compound; symmetry; method; result; experiment
YbPd2Sn; Fm-3m; r2SCAN meta-GGA; "density 11.06 g/cm³; energy above competing phases 14 meV/atom; cohesive energy 4.17 eV/atom; states at Fermi level 1.56 per eV per atom"; -
ordered ReSe0.75S1.25; P1; r2SCAN+rVV10; volume 19.4 Å³ per atom; -
KPbLaSe3; Cmcm; r2SCAN meta-GGA; volume 30.9 Å³ per atom; -
DyIrSi2; Cmcm; r2SCAN meta-GGA; "density 9.59 g/cm³; energy above competing phases 29 meV/atom; states at Fermi level 0.40 per eV per atom"; -
SmRhO3; Pnma; r2SCAN meta-GGA; volume 11.9 Å³ per atom; volume 11.81 Å³/atom (294 K, diffraction)
SrIn3; Pm-3m; r2SCAN, for the best-conducting or the mean polarisation; energy of the lowest plasmon for the best-conducting or the mean polarisation 11.41 eV; -
antiperovskite Fe3SnN; Pm-3m; r2SCAN meta-GGA; magnetic moment 1.31 μB per atom; -
yellow-phase RbSnI3; Pnma; HSE06 hybrid DFT; calculated band gap 2.58 eV; -